Calculated properties

At the r²SCAN level, monoclinic Cs₂Mg₃H₈ (space group C2/m) shows a bulk modulus B of 25 GPa.
At the r²SCAN level, tetragonal MgSnP₂ (space group I-42d) shows a bulk modulus B of 63 GPa.
In experiments on ThTe (Pm-3m), the bulk modulus is 102 GPa (high-pressure X-ray diffraction). According to r2SCAN+rVV10, ThTe (space group Pm-3m) has a bulk modulus B of 91 GPa.
According to r²SCAN, WAl (space group P4/nmm) has a bulk modulus B of 189 GPa.
According to r²SCAN, rhombohedral Ti₃N (space group R-3c) has a bulk modulus B of 167 GPa.
According to r²SCAN, ScTi9N9 (space group P-1) has a bulk modulus B of 259 GPa.
According to r²SCAN, tetragonal Fe₅Ni₆Ge (space group P4/mmm) has a bulk modulus B of 188 GPa.
In experiments on Sb2Te2Se (R-3m), the bulk modulus is 44 GPa (powder, high-pressure X-ray diffraction). At the r2SCAN+D4 level, tetradymite-type Sb₂Te₂Se shows a bulk modulus B of 28 GPa.